First-principles data

1. InSn in I41/amd, (110) surface, 5.1 Å film: GGA-PBEsol surface energy 0.50 J/m²
2. Au1 Fe1 Pt2 (11-20) surface in R-3m, 5.5 Å film: r²SCAN+rVV10 work function 4.97 eV
3. Mg1 Pd1 Y1 (10-10) surface in P-62m, 12.8 Å film: r²SCAN work function 3.08 eV
4. Mo1 Pt3 Ru3 Ta1 in P-6m2, silver on the ruthenium site (AgRu), 1 in 9: optB86b-vdW (remark: doubtful: it includes the strain energy of another functional's geometry) substitution energy 1.03 eV
5. C1 Hf3 N6 Zr4 in P1, neutral missing nitrogen atom (VN) (site 1 of 6), 28-atom cell, from the pure elements: r²SCAN+SOC (remark: doubtful: it includes the strain energy of another functional's geometry) formation energy 3.52 eV
6. Al3 Pt2 in P-3m1, titanium on the platinum site (TiPt), 1 in 18: r²SCAN+rVV10 substitution energy 3.99 eV
7. K1 P2 Rh2 (100) surface in I4/mmm, 3.9 Å film: r²SCAN surface energy 1.11 J/m²
8. Ba2 La1 O6 Ru1 in R-3: r²SCAN (remark: not the ground state) largest spin moment on one atom 1.820 μB; vs measured: Ba2 La1 O6 Ru1 (P-1): ordered moment 1.96 μB (powder, for Ru, neutron diffraction)
9. Mg1 O4 Rh1 Zn1 in Imma, aluminum on the zinc site (AlZn), 1 in 4: HSE density of states within about 0.4 eV of the Fermi level 0.055 states/eV per atom, spin polarisation near the Fermi level -99.53 %, net spin moment of the cell 3 μB, largest spin moment on one atom 0.583 μB
10. Al1 Ga1 In1 Sb3 in Amm2: GGA-PBEsol lowest optical phonon at the zone centre (negative if imaginary) 14.84 cm⁻¹
11. B6 Eu1 in Pm-3m, neutral missing europium atom (VEu), 28-atom cell, Eu-rich: GGA-PBEsol formation energy 5.44 eV
12. IrRhNi2Al4 in R-3m, (11-20) surface, 4.2 Å film: r²SCAN mean distance to the nearest neighbour 2.492 Å, distance between the film's outermost nuclei 2.137 Å, shortest distance between two atoms 2.483 Å
13. C1 Nb1 Sn1 V1 in P-3m1, chromium on the vanadium site (Cr_V), 1 in 8: r²SCAN (remark: doubtful) substitution energy 0.91 eV
14. hcp Ag, substitutional niobium (NbAg), 4.17% Nb: DFT-LDA density of states within about 0.4 eV of the Fermi level 0.385 states/eV per atom
15. Bi1 Ca2 Pd3 in R-3m: rev-vdW-DF2 density of states within about 0.4 eV of the Fermi level 0.457 states/eV per atom, shear modulus (Hill average) 28.06 GPa, Young's modulus (Hill average) 75.32 GPa, elastic constant C11 127.3 GPa, elastic constant C12 47.56 GPa, elastic constant C13 61.28 GPa
16. YbNi2Si2 in I4/mmm, (100) surface, 3.9 Å film: r²SCAN work function 4.12 eV
17. Ge1 Sb2 Zr6 in P-62m: GGA-PBEsol (remark: without LO-TO splitting) highest zone-center phonon 283 cm⁻¹
18. Al5 Ti6 W1 in Cmmm: vdW-DF2 (remark: doubtful: it includes the strain energy of another functional's geometry) formation energy -0.32 eV per atom
19. Sb4 Te7 Y1 in P-3m1: MS1 density of states within about 0.4 eV of the Fermi level 0.379 states/eV per atom
20. Al1 Mg2 Pd4 Y1 (10-10) surface in R-3m, 3.9 Å film: r²SCAN mean distance to the nearest neighbour 2.569 Å, distance between the film's outermost nuclei 3.350 Å, shortest distance between two atoms 2.373 Å
21. Mo1 Ta3 W2 in P4/mmm: r²SCAN volume 16.8 Å³ per atom
22. Ag3 Cu4 Pt1 in Pmm2: r²SCAN density of states within about 0.4 eV of the Fermi level 0.252 states/eV per atom
23. Er1 Ir2 Si2 (100) surface in I4/mmm, 4.0 Å film: r²SCAN+SOC largest spin moment on one atom 2.699 μB, largest orbital moment on one atom, in size 0.960 μB
24. Hf1 Ni1 Si2 Ti1 in Pmc2_1: DFT-LDA (remark: doubtful: it includes the strain energy of another functional's geometry) energy of mixing from Ti2NiSi2 and Hf2NiSi2 in the P4/mbm structure 3.755 meV/atom
25. Hf2 Pd1 Si2 (100) surface in C2/m, 4.5 Å film: GGA-PBEsol work function 4.21 eV
26. Al5 As3 In1 N3 in Cm, antimony on the arsenic site (SbAs) (site 2 of 3), 16.7% Sb: GGA-PBEsol density of states within about 0.4 eV of the Fermi level 0.092 states/eV per atom
27. Ca2 Cu3 (10-10) surface in P-3m1, 10.6 Å film: vdW-DF-cx (remark: doubtful) density of states within about 0.2 eV of the Fermi level 0.555 states/eV per atom
28. Al1 Sb1 in F-43m, gold on the aluminum site (AuAl), 1 in 27: DFT-LDA (remark: doubtful: the moment doesn't fit the electron count, so bands are partly filled on this k-mesh) net spin moment of the cell 0.669 μB, largest spin moment on one atom 0.103 μB
29. Mg3Hg2STe4 in Cm: DFT-LDA computed band gap 0.00 eV
30. NbNi2Zn3 in P4/mmm: r²SCAN-L (remark: doubtful: it includes the strain energy of another functional's geometry) formation energy -0.18 eV per atom
31. V3 W5 in Im-3m, niobium on the vanadium site (Nb_V), 1 in 12: r²SCAN lattice constant a 6.213 Å, mean distance from the doped site to its 8 nearest neighbours 2.725 Å, change in volume per atom 0.978 %
32. cinnabar-phase CdTe, vanadium on the cadmium site, 1 in 12: r²SCAN+D3(BJ) net spin moment of the cell 3 μB, largest spin moment on one atom 2.743 μB